Computed values

When ruthenium (Fm-3m) is calculated with LDA, the electronic density of states near the Fermi level (within about 0.4 eV) is 1.019 states/eV per atom.
We ran PBE on Ti<sub>8</sub>C<sub>5</sub> (R-3m) (-2.4% equibiaxial strain in (0001)) and found that its electronic density of states near the Fermi level (within about 0.4 eV) is 0.508 states/eV per atom, its strain energy is 21.33 meV/atom and its average in-plane stress (σ<sub>xx</sub> + σ<sub>yy</sub>)/2 (tensile > 0) is -10.82 GPa.
When Pt<sub>3</sub>Ru<sub>3</sub>La<sub>2</sub>B<sub>4</sub> (P6/mmm) is calculated with PBEsol, the electronic density of states near the Fermi level (within about 0.4 eV) is 0.485 states/eV per atom.
We ran PBE on Mo<sub>3</sub>RuSi<sub>8</sub> (Cmmm) (uniaxial [010] strain of +1%) and found that its electronic density of states near the Fermi level (within about 0.4 eV) is 0.350 states/eV per atom.
When Pt<sub>2</sub>GeSi (Pm) is calculated with PBE, the electronic density of states near the Fermi level (within about 0.4 eV) is 0.258 states/eV per atom.
When ReSnS<sub>2</sub>Se<sub>2</sub> (P3m1) is calculated with LDA, the electronic density of states near the Fermi level (within about 0.4 eV) is 0.458 states/eV per atom.
When WVO4 (Pmma) (+0.5% uniaxial strain along [100]) is calculated with PBE, the electronic density of states near the Fermi level (within about 0.4 eV) is 0.515 states/eV per atom, the spin polarization near E<sub>F</sub> is 30.06 %, the largest on-site spin moment is 1.400 μ_B, the strain energy is 0.069 meV/atom and the axial stress under uniaxial loading (tensile positive) is 0.137 GPa.
When FeScGe (P-62m) (moments aligned ferromagnetically) is calculated with LAK, the electronic density of states near the Fermi level (within about 0.4 eV) is 0.469 states/eV per atom, the spin polarization near E<sub>F</sub> is -34.14 % and the largest on-site spin moment is 3.032 μ_B. Experimentally, FeScGe (P-62m) has an ordered moment of 0.53 μB (for Fe, at 4 K, by neutron diffraction, on a single crystal).
We ran LAK on WGeSi (Amm2) (uniaxial [010] strain of +1%) (remark: doubtful) and found that its electronic density of states near the Fermi level (within about 0.4 eV) is 0.117 states/eV per atom.
When ZrTi3Si8 (Amm2) is calculated with MS2, the electronic density of states near the Fermi level (within about 0.4 eV) is 0.267 states/eV per atom.
When Nb8CN7 (C2/m) (+0.5% uniaxial strain along [100]) is calculated with r2SCAN, the electronic density of states near the Fermi level (within about 0.4 eV) is 0.267 states/eV per atom, the strain energy is 0.393 meV/atom and the axial stress under uniaxial loading (tensile positive) is 2.413 GPa.
When W2SnReS8 (P3m1) is calculated with rev-vdW-DF2, the electronic density of states near the Fermi level (within about 0.4 eV) is 0.258 states/eV per atom.
We ran PBEsol on Pd<sub>3</sub>As<sub>2</sub>Se<sub>2</sub> (C2/m) (+5.4% [010]/[001] shear strain) and found that its electronic density of states near the Fermi level (within about 0.4 eV) is 0.388 states/eV per atom, its strain energy is 1.460 meV/atom and its τ is 0.455 GPa.
We ran PBE on SnGeSb4Te8 (C2/m) (-1.6% biaxial strain in the (100) plane) and found that its electronic density of states near the Fermi level (within about 0.4 eV) is 0.435 states/eV per atom, its strain energy is 2.997 meV/atom and its average in-plane stress (σ<sub>xx</sub> + σ<sub>yy</sub>)/2 (tensile > 0) is -0.924 GPa.
We ran optB88-vdW on Au7Ag3Sn2Bi3 (P3m1) (at 1.5 GPa) and found that its electronic density of states near the Fermi level (within about 0.4 eV) is 0.348 states/eV per atom.
When CaLaAuSi₃ (#38) is calculated with PW91 (remark: doubtful), the electronic density of states near the Fermi level (within about 0.4 eV) is 0.407 states/eV per atom.
When Nb<sub>3</sub>WSe<sub>7</sub>Te (P3m1) (+0.75% equibiaxial strain in (0001)) is calculated with r²SCAN+D3(BJ) (remark: doubtful), the electronic density of states near the Fermi level (within about 0.4 eV) is 0.551 states/eV per atom.
We ran MS2 on FeNiB2 (P2/c) and found that its electronic density of states near the Fermi level (within about 0.4 eV) is 0.365 states/eV per atom, its spin polarization near E<sub>F</sub> is -22.71 % and its largest on-site spin moment is 0.638 μ_B.
When NiAs-type CrSb (P63/mmc) (started as Pnma) is calculated with PBE, the electronic density of states near the Fermi level (within about 0.4 eV) is 0.574 states/eV per atom, the spin polarization near E<sub>F</sub> is 33.85 %, the largest on-site spin moment is 2.848 μ_B and the total-energy difference E − E_P63/mmc is -0.28 meV/atom. Experimentally, it has an ordered moment of 2.84 μB (for Cr, 290 K).
We ran r2SCAN on Al<sub>5</sub>Cu (Pmmn) (3 GPa) and found that its electronic density of states near the Fermi level (within about 0.4 eV) is 0.365 states/eV per atom.
We ran r2SCAN on TaWCN (Pm) (biaxially strained by +4.5% in the (001) plane, cell otherwise fixed) and found that its electronic density of states near the Fermi level (within about 0.4 eV) is 0.327 states/eV per atom, its strain energy is 102.2 meV/atom and its average in-plane stress (σ<sub>xx</sub> + σ<sub>yy</sub>)/2 (tensile > 0) is 30.46 GPa.
We ran RPBE on NbTaN<sub>2</sub> (C2) (+1% equibiaxial strain in (010)) and found that its electronic density of states near the Fermi level (within about 0.4 eV) is 0.135 states/eV per atom.
We ran PBEsol on Al<sub>3</sub>Ta<sub>4</sub>C<sub>6</sub> (P6<sub>3</sub>/mmc) and found that its electronic density of states near the Fermi level (within about 0.4 eV) is 0.192 states/eV per atom.
We ran PBE+rVV10L on NbW<sub>3</sub>S<sub>7</sub>Se (P3m1) and found that its electronic density of states near the Fermi level (within about 0.4 eV) is 0.196 states/eV per atom.